Calculated properties

ordered Ge0.5Si0.5O2 in Cmmm; DFT-PBE; V/N 9 Å^3/atom
wurtzite AlSb in P63mc; SCAN; V/N 29 Å^3/atom [experimental value: AlSb (F-43m): volume 28.86 Å³/atom (diffraction)]
ordered Sn0.5Ge0.25Si0.25 in Pmm2, +0.5% uniaxial strain along [001]; MACE-MPA-0 (machine-learned potential); V/N 28 Å^3/atom
LaCo3B4O12 in R32; DFT-PBEsol; V/N 9 Å^3/atom
Si4C3Ge in Amm2; DFT-PBEsol; V/N 13 Å^3/atom
hexagonal diamond (C); revPBE; V/N 6 Å^3/atom [experimental value: volume 5.56 Å³/atom (diffraction)]
In2Al2AsSb3 in Pmm2, +1.6% biaxial strain in the (100) plane; DFT-r2SCAN; V/N 31 Å^3/atom
alpha-MnTe, -3% biaxial strain in the (0001) plane; DFT (LDA); V/N 21 Å^3/atom [experimental value: unstrained MnTe (P63/mmc): volume 26.62 Å³/atom (diffraction)]
GeSb2Te4 in I-4m2; rev-vdW-DF2; V/N 33 Å^3/atom
HfRhGe in P-62m; DFT (LDA); V/N 16 Å^3/atom
orthorhombic ZnSb in Pbca; r2SCAN+rVV10; V/N 24 Å^3/atom [experimental value: volume 24.41 Å³/atom (diffraction)]
PbCd6HgSe8 in Pm; DFT (LDA); V/N 29 Å^3/atom
MgCuO2 in P3m1, P3m1 order with 25% unlike pairs; MACE-MPA-0 (machine-learned potential); V/N 12 Å^3/atom
ordered WS0.5Se1.5 in P3m1; PBE+D3(BJ); V/N 19 Å^3/atom
Zr2SC MAX phase in P63/mmc; DFT-PBEsol; V/N 15 Å^3/atom [experimental value: volume 15.12 Å³/atom (diffraction)]
rock salt SrTe in Fm-3m; DFT-r2SCAN; V/N 38 Å^3/atom
Zn2HfSnO6 in R3, +1.6% biaxial strain in the (10-10) plane; DFT-PBE; V/N 12 Å^3/atom
TiTaCo6 in P4/mmm, +2.4% uniaxial strain along [100]; SevenNet-l3i5 (machine-learned potential); V/N 12 Å^3/atom
HgSnSe3 in P3m1, +3.6% uniaxial strain along [11-20]; PBE+D3(BJ); V/N 26 Å^3/atom
B6N5Sb in Cm; DFT-r2SCAN; V/N 8 Å^3/atom
zinc blende GaP; DFT-r2SCAN; V/N 20 Å^3/atom [experimental value: volume 20.24 Å³/atom (diffraction)]
pyrochlore In2Ge2O7, at 4 GPa; MACE-MPA-0+D3(BJ) (machine-learned potential); V/N 11 Å^3/atom [experimental value: In2Ge2O7 (C2/m) at ambient pressure: volume 12.54 Å³/atom (diffraction)]
TiNbN2 in C2/m, -1.5% uniaxial strain along [010]; rSCAN; V/N 10 Å^3/atom
Li2TiMoO6 in R-3; SevenNet-l3i5 (machine-learned potential); V/N 10 Å^3/atom